{"formula": "BaCaNb2O6", "sg": "Fm-3m", "case": "on the lattice of BaSrNb2O6", "xc": "r²SCAN", "compression modulus [GPa]": 178}
{"formula": "NbHfSi2", "sg": "Pmmn", "xc": "GGA-PBEsol", "average volume per atom [Å³/atom]": 16}
{"formula": "Cu2CrNb2O8", "sg": "C2/c", "xc": "PBE+U", "largest atomic spin magnetic moment [Bohr magnetons]": 2.940}
{"formula": "AlAsO4", "sg": "P3121", "case": "+1.6% uniaxial strain along [0001], other dimensions held", "xc": "GGA-PBE", "mean NN distance [Å]": 1.726, "min. As–1NN distance [Å]": 1.715, "maximum first-shell bond length around arsenic [Å]": 1.719}
{"formula": "NiAs-type nickel bismuthide", "xc": "DFT-LDA", "DOS within ~0.2 eV of EF [states/eV per atom]": 0.668, "mean magnitude of the group velocity on the Fermi surface [10⁵ m/s]": 5.891}
{"formula": "Zr3Si5C8", "sg": "P-4", "xc": "r²SCAN", "average volume per atom [Å³/atom]": 12}
{"formula": "YAlN2", "sg": "P4/mmm", "case": "with the lattice vectors of ScAlN2", "xc": "GW (G0W0@PBE)", "theoretical minimum direct band gap [eV]": 0.775}
{"formula": "Zr3TiSe8", "sg": "Pmm2", "xc": "DFT-LDA", "D_calc [g/cc]": 5.987, "mean NN distance [Å]": 2.615, "cell parameter a [Å]": 4.480, "b [Å]": 9.079, "c lattice constant [Å]": 6.500, "average distance from the Se site to its first coordination shell [Å]": 2.914}
{"formula": "Ba3P", "sg": "P63/mcm", "case": "under 4 GPa pressure", "xc": "DFT-LDA", "lowest zone-center optical phonon frequency (negative if imaginary) [1/cm]": -57.29}
{"formula": "Zn4SSeTe2", "sg": "P4/mmm", "xc": "SevenNet-l3i5 (machine-learned potential)", "average volume per atom [Å³/atom]": 21}
{"formula": "In3Ga2P2As3", "sg": "R3m", "case": "+0.5% biaxial strain parallel to (0001)", "xc": "HSE", "theoretical minimum direct band gap [eV]": 0.641}
{"formula": "Sn2SSe", "sg": "Pmm2", "case": "uniaxially strained by -1.5% along [010]", "xc": "GGA-PBE", "remark": "without LO-TO splitting", "highest Γ-point phonon frequency [1/cm]": 118}
{"formula": "CdCl2 (cadmium dichloride)", "sg": "R-3m", "case": "+1.5% biaxial strain parallel to (0001)", "xc": "r2SCAN+D3(BJ)", "theoretical minimum direct band gap [eV]": 4.129, "experimental value": "unstrained CdCl2 (R-3m): band gap = 6.4 eV (single crystal, near-normal-incidence reflectance)"}
{"formula": "GeSiO4", "sg": "P21", "case": "uniaxially strained by +1.5% along [100]", "xc": "GGA-PBEsol", "cell parameter a [Å]": 5.074, "b [Å]": 5.036, "c lattice constant [Å]": 7.032, "D_calc [g/cc]": 3.044, "mean NN distance [Å]": 1.665, "min. O–1NN distance [Å]": 1.620}
{"formula": "Mg4ZrN4", "sg": "P-43m", "case": "+0.5% biaxial strain parallel to (001)", "xc": "optB88-vdW", "average volume per atom [Å³/atom]": 14}
{"formula": "InC", "sg": "P63/mmc", "xc": "r²SCAN", "DOS within ~0.2 eV of EF [states/eV per atom]": 0.431, "mean magnitude of the group velocity on the Fermi surface [10⁵ m/s]": 6.254}
{"formula": "GaAl2Sb3", "sg": "P3m1", "xc": "PBE0@PBE", "theoretical energy band gap [eV]": 1.6}
{"formula": "TaW", "sg": "Cmmm", "case": "+1.2% biaxial strain in the (001) plane", "xc": "rev-vdW-DF2", "DOS within ~0.2 eV of EF [states/eV per atom]": 0.728, "mean magnitude of the group velocity on the Fermi surface [10⁵ m/s]": 6.543, "E_strained − E_unstrained [meV/atom]": 4.787, "half-trace of the in-plane stress tensor (compression negative) [GPa]": 3.790}
{"formula": "trigonal elemental selenium", "sg": "P3221", "xc": "vdW-DF", "theoretical energy band gap [eV]": 0.7, "experimental value": "band gap = 1.8 eV (grey (trigonal))"}
{"formula": "Al2O3 (aluminum(III) oxide)", "sg": "Fdd2", "xc": "GGA-PBE", "shear modulus (VRH average) [GPa]": 114.8, "Young's modulus E in the Hill approximation [GPa]": 287.0, "experimental value": "Al2O3 (phase not stated): shear modulus = 163.4 GPa, Young's modulus = 400 GPa (platelets)"}
{"formula": "MoGe", "sg": "P213", "xc": "PET-MAD-S 1.6 (machine-learned potential)", "average volume per atom [Å³/atom]": 15}
{"formula": "Si2AsP", "case": "atomically thin sheet, isotropic in-plane strain of +2%", "xc": "SevenNet-l3i5 (machine-learned potential)", "E_strained − E_unstrained [meV/atom]": 5.918, "mean normal membrane stress (tension positive) [N/m]": 1.437}
{"formula": "half-Heusler IrMnSb", "sg": "F-43m", "case": "+2.25% biaxial strain in the (111) plane", "xc": "MACE-MPA-0 (machine-learned potential)", "E_strained − E_unstrained [meV/atom]": 12.41, "half-trace of the in-plane stress tensor (compression negative) [GPa]": 4.541}
{"formula": "ZrTiSn2S8", "sg": "P2/m", "xc": "vdW-DF-cx", "average volume per atom [Å³/atom]": 22}